Formula	Space group	System	Theory	Remark	Highest optical phonon frequency at Γ [cm-1]	lab value
2H-tungsten diselenide	-	+2.25% biaxial strain in the (0001) plane, other dimensions held	PET-OMat-S+D3(BJ) (machine-learned potential)	without LO-TO splitting	298	unstrained WSe2 (P63/mmc): highest zone-centre phonon 310 cm⁻¹ (resonant Raman scattering)
ZrIrPtAu	Pmmm	-	PET-OMat-S (machine-learned potential)	without LO-TO splitting	177	-
GaPOTeSe2	P1	-	PBEsol	without LO-TO splitting	917	-
delafossite CuYO2	R-3m	+2% uniaxial strain along [11-20]	r2SCAN+D3(BJ)	without LO-TO splitting	685	-
MgV2S6	C2/m	+3% biaxial strain in the (001) plane	r2SCAN	without LO-TO splitting	535	-
ordered Mg0.2Zn0.8S0.6Te0.4	R3m	-	r2SCAN	without LO-TO splitting	338	-
Co2SbAsTe2	P21	-	r2SCAN	without LO-TO splitting	273	-
vanadium ditelluride (VTe2)	R3m	on the lattice of TaTe2	rVV10	without LO-TO splitting	258	-
NaMg4SbBi2	P4/mmm	-	r2SCAN	without LO-TO splitting	269	-
Sr2CN2I2	C2/m	-	r2SCAN	without LO-TO splitting	2057	-
RuCu2Al3	P4/mmm	-	PBEsol	without LO-TO splitting	398	-
Cu3Ag2Ta	P4mm	-	HSE06	without LO-TO splitting	210	-
Zr3S2Se4	R3	-1% uniaxial strain along [0001]	GFN1-xTB (tight binding)	doubtful: it relaxed to a cell whose proportions differ from the given one's by over 8%; without LO-TO splitting	259	-
epsilon-FeSi-type nickel monosilicide	-	-1% biaxial strain in the (001) plane	MACE-MPA-0 (machine-learned potential)	without LO-TO splitting	371	NiSi (Pnma): highest zone-centre phonon 398 cm⁻¹ (film, Raman scattering at room temperature)
iron monoaluminide (FeAl)	Imma	at 6 GPa	PET-OMat-S (machine-learned potential)	without LO-TO splitting	401	-
Ti2VSi2	P4/mbm	+1% uniaxial strain along [110]	HSE06	without LO-TO splitting	504	-
L21 AlFeCo2	-	-3.6% uniaxial strain along [001]	r2SCAN	without LO-TO splitting	379	-
CuAsS	P-3m1	-2.4% biaxial strain in the (10-10) plane, other dimensions held	MACE-MPA-0 (machine-learned potential)	without LO-TO splitting	330	-
Zr2S	P63/mmc	+1.5% uniaxial strain along [0001]	PET-OMAD-S (machine-learned potential)	without LO-TO splitting	318	-
magnesium orthovanadate (Mg3V2O8)	Cmce	-	PBEsol	without LO-TO splitting	911	-
MoReB2	Amm2	-	PET-OMat-S (machine-learned potential)	without LO-TO splitting	711	-
Sn7S2Se2Te3	C2/m	-	r2SCAN	without LO-TO splitting	177	-
TaB	Cmcm	+4.5% shear strain between [100] and [010]	r2SCAN	without LO-TO splitting	609	-
Al2NiRh	Cmmm	-	PBEsol	without LO-TO splitting	362	-